Calculated properties

Formula; Symmetry; System; Functional; Remark; Result; lab value
tetragonal CeAsSb; P4/nmm; -; r2SCAN meta-GGA; doubtful: the average over energy may be far from the value at the Fermi level itself, and can even change the other way; D(E) averaged from about 0.4 eV below to about 0.4 eV above E_F 1.721 states/eV per atom; -
rhombohedral InSb₃Al₄N₈; R3m; -; r2SCAN meta-GGA; -; D(E) averaged from about 0.4 eV below to about 0.4 eV above E_F 0.233 states/eV per atom; -
rhombohedral VPt₂Al₄; R3̄m; -; vdW-DF2; not the ground state; "D(E) averaged from about 0.4 eV below to about 0.4 eV above E_F 0.474 states/eV per atom; maximum site-projected spin moment 2.031 μ_B"; -
monoclinic Pt₃Ni₅Ge₃Si₅; Cm; at 9 gigapascals; mBEEF; -; D(E) averaged from about 0.4 eV below to about 0.4 eV above E_F 0.284 states/eV per atom; -
trigonal ZrW₄Se₁₀; P3̄m1; in the unit cell of ZrTi₄Se₁₀; r2SCAN-L; -; D(E) averaged from about 0.4 eV below to about 0.4 eV above E_F 0.489 states/eV per atom; -
orthorhombic Au₄In₃Sb; Pmmm; -; DFT (PBEsol); doubtful: it relaxed to a cell whose proportions differ from the given one's by over 8%; "D(E) averaged from about 0.4 eV below to about 0.4 eV above E_F 0.414 states/eV per atom; energy relative to the I4/mmm ordering 3.102 meV/atom"; -
monoclinic Pt₂S₂SeTe; P2₁/m; at 1 gigapascals; DFT-LDA; -; D(E) averaged from about 0.4 eV below to about 0.4 eV above E_F 0.275 states/eV per atom; -
trigonal VTi₂Si₃C₆; P3m1; at 6 gigapascals; TASK; -; D(E) averaged from about 0.4 eV below to about 0.4 eV above E_F 0.256 states/eV per atom; -
cubic TiNb₁₅; Pm3̄m; (110) plane strained biaxially by +2.4%; WC; -; D(E) averaged from about 0.4 eV below to about 0.4 eV above E_F 1.425 states/eV per atom; -
orthorhombic USb₂; Pnma; -; PBEsol+SOC; -; "D(E) averaged from about 0.4 eV below to about 0.4 eV above E_F 1.877 states/eV per atom; maximum site-projected spin moment 1.648 μ_B; maximum absolute site-resolved orbital moment m_orb 2.397 μ_B"; USb2 (ZrSiS type, P4/nmm): ordered moment 1.9 μB (for U)
monoclinic Pb₅Ge₆C; Pm; -; DFT (PBEsol); -; D(E) averaged from about 0.4 eV below to about 0.4 eV above E_F 0.403 states/eV per atom; -
epsilon-Co; P4₁32; (110) biaxial strain, ε_∥ = -4.5%, ε_⊥ = 0; r2SCAN meta-GGA; -; "D(E) averaged from about 0.4 eV below to about 0.4 eV above E_F 0.833 states/eV per atom; spin polarization near the Fermi level -69.54 %; maximum site-projected spin moment 1.895 μ_B; energy difference ΔE with respect to the unstrained lattice 79.05 meV/atom; ⟨σ_∥⟩ (tension positive) -28.78 GPa"; unstrained Co (P63/mmc): ordered moment 1.71 μB (powder, for Co)
monoclinic MnAg₈Cu₂; C2/m; -; DFT (PBEsol); -; "D(E) averaged from about 0.4 eV below to about 0.4 eV above E_F 0.322 states/eV per atom; spin polarization near the Fermi level -14.36 %; maximum site-projected spin moment 4.058 μ_B"; -
orthorhombic TaSe₅; Cmcm; (100) biaxial strain, ε_∥ = +1%, ε_⊥ = 0; HSEsol; -; D(E) averaged from about 0.4 eV below to about 0.4 eV above E_F 0.264 states/eV per atom; -
triclinic C₁₄H₈AuP₆O₂; P1̄; at 3 gigapascals; DFT-LDA; -; D(E) averaged from about 0.4 eV below to about 0.4 eV above E_F 0.094 states/eV per atom; -
orthorhombic NbMoWReSe₈; Pmm2; -; r2SCAN+D3(BJ); -; D(E) averaged from about 0.4 eV below to about 0.4 eV above E_F 0.400 states/eV per atom; -
orthorhombic NbC; Immm; -; HSE06 hybrid DFT; -; D(E) averaged from about 0.4 eV below to about 0.4 eV above E_F 0.293 states/eV per atom; -
trigonal BaLuP₂O₈; P3̄m1; at 4 gigapascals; r2SCAN+SOC; -; D(E) averaged from about 0.4 eV below to about 0.4 eV above E_F 0.794 states/eV per atom; -
SbAs; Imm2; -; r2SCAN+rVV10; doubtful; D(E) averaged from about 0.4 eV below to about 0.4 eV above E_F 0.111 states/eV per atom; -
trigonal TiW₂MoCo₈; P3m1; -; v2-sregTM; -; "D(E) averaged from about 0.4 eV below to about 0.4 eV above E_F 1.396 states/eV per atom; spin polarization near the Fermi level -18.13 %; maximum site-projected spin moment 1.466 μ_B"; -
cubic CuAl₂O₄; Fd3̄m; -1% [111] uniaxial strain; r2SCAN meta-GGA; doubtful: the cells may be in different spin or electronic states, so their differences needn't come from the stated change; "D(E) averaged from about 0.4 eV below to about 0.4 eV above E_F 0.343 states/eV per atom; spin polarization near the Fermi level -92.88 %; maximum site-projected spin moment 0.698 μ_B"; -
monoclinic Rh₂Ir₄In₇Sn; Pm; -; DFT (PBEsol); -; D(E) averaged from about 0.4 eV below to about 0.4 eV above E_F 0.614 states/eV per atom; -
tetragonal RuCoIr₆; P4/mmm; -; DFT (PBEsol); -; D(E) averaged from about 0.4 eV below to about 0.4 eV above E_F 1.067 states/eV per atom; -
Lu2Br5; P21/m; +3% uniaxial strain along [010], other dimensions held; r2SCAN+D3(BJ); doubtful: the average over energy may be far from the value at the Fermi level itself, and can even change the other way; D(E) averaged from about 0.4 eV below to about 0.4 eV above E_F 0.370 states/eV per atom; -
monoclinic Mn₁₆SiGe; C2/m; -; HSEsol; -; D(E) averaged from about 0.4 eV below to about 0.4 eV above E_F 0.581 states/eV per atom; -
rhombohedral Te₃P₄; R3̄m; in the unit cell of Te₃As₄; r2SCAN+D3(BJ); doubtful: a control may not isolate what it is meant to, or may not be quite as described; D(E) averaged from about 0.4 eV below to about 0.4 eV above E_F 0.275 states/eV per atom; -
triclinic InGaAl₁₀N₁₀As₂; P1; -; r2SCAN meta-GGA; -; D(E) averaged from about 0.4 eV below to about 0.4 eV above E_F 0.031 states/eV per atom; -
orthorhombic BaSr₃Cd₄Bi₄S₂; Amm2; at 3 gigapascals; AM05; doubtful; D(E) averaged from about 0.4 eV below to about 0.4 eV above E_F 0.314 states/eV per atom; -
cubic Nb₁₅Al; Pm3̄m; -; r2SCAN meta-GGA; -; D(E) averaged from about 0.4 eV below to about 0.4 eV above E_F 1.122 states/eV per atom; -
tetragonal Sr₄Ga₂C; I4₁/amd; -; DFT (PBEsol); -; D(E) averaged from about 0.4 eV below to about 0.4 eV above E_F 0.916 states/eV per atom; -
tetragonal Co₉B₂Ge₄; I4̄2m; +3% [001] uniaxial strain; DFT (PBEsol); -; "D(E) averaged from about 0.4 eV below to about 0.4 eV above E_F 0.860 states/eV per atom; spin polarization near the Fermi level -22.72 %; maximum site-projected spin moment 0.587 μ_B; energy difference ΔE with respect to the unstrained lattice 5.820 meV/atom; uniaxial stress (tension positive) 6.406 GPa"; -
trigonal Co₆PtGe₄; P3m1; (0001) plane strained biaxially by +3%; r2SCAN meta-GGA; doubtful: this method may have relaxed the cell to another structure than the given one; "D(E) averaged from about 0.4 eV below to about 0.4 eV above E_F 0.547 states/eV per atom; spin polarization near the Fermi level -33.12 %; maximum site-projected spin moment 1.988 μ_B; energy difference ΔE with respect to the unstrained lattice -2.017 meV/atom; ⟨σ_∥⟩ (tension positive) 3.881 GPa"; -